Q: What does SevenNet-0+D3(BJ) (machine-learned potential) give for Ba<sub>2</sub>ZrTiO<sub>6</sub> (Pmm2) (biaxially strained by -3% in the (001) plane, cell otherwise fixed)?
A: The strain-induced change in total energy is 32.94 meV/atom and the direction-averaged in-plane stress σ<sub>ip</sub> (positive for tension) is -13.37 GPa.

Task: estimate the GFN1-xTB (tight binding) result for GaB<sub>3</sub>P<sub>4</sub> (P-43m).
Answer: atomic volume 15 Å^3/atom

Q: What does GGA-PBEsol give for Pb<sub>2</sub>AlNbO<sub>6</sub> (P4/mmm)?
A: The theoretical minimum direct band gap is 0.810 eV.

Task: estimate the GGA-PBE result for CuCo7 (P4/mmm) (-0.5% biaxial strain in the (001) plane).
Answer: relative change in the (001) interplanar spacing 0.622 %

Task: estimate the MACE-MPA-0+D3(BJ) (machine-learned potential) result for BaSrTi<sub>2</sub>O<sub>6</sub> (Cm) (under biaxial strain of +1% in the (001) plane).
Answer: atomic volume 13 Å^3/atom

Task: estimate the rSCAN result for Nb<sub>2</sub>W<sub>2</sub>Se<sub>5</sub>Te<sub>3</sub> (P3m1).
Answer: density of electronic states g(E) within roughly 0.4 eV on either side of the Fermi level 0.405 states/eV per atom

Q: What does GGA-PBEsol give for VFe<sub>2</sub>Co (P4/mmm) (ε_[100] = -0.75%, uniaxial) (remark: doubtful)?
A: The atomic volume is 11 Å^3/atom.

Q: What does SevenNet-0 (machine-learned potential) give for ThOs<sub>2</sub>Si<sub>2</sub> (I4/mmm) (ε_[001] = -1.5%, uniaxial)?
A: The lowest zone-centre optic mode frequency (negative when imaginary) is 58.44 cm^-1.

Task: estimate the PET-OMAD-S (machine-learned potential) result for chalcopyrite MgSnAs2 (I-42d).
Answer: atomic volume 28 Å^3/atom

Task: estimate the GGA-PBEsol result for CsCu<sub>2</sub>Cl<sub>3</sub> (Cmcm) (biaxially strained by +4.5% in the (001) plane, cell otherwise fixed).
Answer: strain-induced change in total energy 6.453 meV/atom and direction-averaged in-plane stress σ<sub>ip</sub> (positive for tension) 0.948 GPa

Q: What does CHGNet 0.3.0 (machine-learned potential) give for NaLaZn<sub>2</sub>Cd<sub>2</sub>P<sub>4</sub> (Pm) (ε_[010] = +2%, uniaxial)?
A: The strain-induced change in total energy is 1.229 meV/atom and the uniaxial stress (+ tensile, − compressive) is 0.880 GPa.

Task: estimate the BLYP+D4 result for SiO<sub>2</sub> (C2).
Answer: atomic volume 17 Å^3/atom
In the lab, SiO2 (P3221) shows a volume of 12.55 Å³/atom (diffraction).